DFT results

Zn3BeS4(11-20) surface (R3m) by HSE06, as a correction to r2SCAN+rVV10 -> ionization energy (HSE06) 6.66 eV, EA (HSE06, most stable surface) 2.78 eV
In3VO6 (Ia-3), neutral vacant vanadium site (Va_V), V-rich limit by r2SCAN+U -> formation enthalpy 5.45 eV
RbInTe2 (I-42d) by HSE -> calculated VBM–CBM gap 1.85 eV
Pb18TiSiO22(0 0 1) surface (I4) by r2SCAN+rVV10 -> surface energy per unit area 0.25 J m-2
AgCd2GaSe4 (Cm) by HSE06+D3 -> calculated minimum direct band gap 0.71 eV, calculated E_g^SOC 0.68 eV, crystal density 5.77 g/cc, decomposition energy ΔE_d (compound minus competing phases) 53 meV per atom; vs observed: AgCd2GaSe4 (orthorhombic wurtzite superstructure): density = 5.763 g/cm³ (calculated from lattice parameters); AgCd2GaSe4 (phase not stated): band gap = 1.74 eV (77 K, approximate value); AgCd2GaSe4 (Pmn21): band gap = 1.7 eV (293 K, optical absorption edge)
spinel CoRh2O4, neutral vacant O site (Va_O) by r²SCAN -> vacancy-induced change in total magnetic moment 0.00 μ_B
Pt9Ga3B4 (P-62c) by r²SCAN -> E_form -0.44 eV/atom
Mg2Rh3Bi (P-3m1) by r²SCAN -> net magnetization 0.00 μB per atom
Ag2MgGeSe4 (I-4), interstitial Al atom (Al_i) by a hydrogen-like model (on r2SCAN+rVV10's band mass) (remark: a hydrogen-like estimate) -> donor depth below E_c 0.02 eV
ScZr3BN3 (Pm-3m) by r²SCAN -> mean atomic volume 12.5 Å³/atom
ZrW2O8 (P-3m1) by optB86b-vdW -> E_form -2.58 eV/atom
sinoite (Si2ON2), interstitial Cu atom (Cu_i) by r2SCAN, against HSE06's band edges -> donor depth below E_c 1.94 eV, E_A − E_V 4.67 eV, deepest defect level measured from the nearest band edge 1.94 eV
AcAlO3 (Pm-3m) by rev-vdW-DF2 -> mean atomic volume 11.6 Å³/atom
Fe11O12 (P-1) by r2SCAN+U -> bulk modulus B_0 172 GPa
Sm2Hf2O7 (Fd-3m) by r²SCAN -> E_form -3.83 eV/atom
ordered RhIn0.75Ga0.25(1 0 3) surface (P4/mmm) by r²SCAN -> surface energy per unit area 1.32 J m-2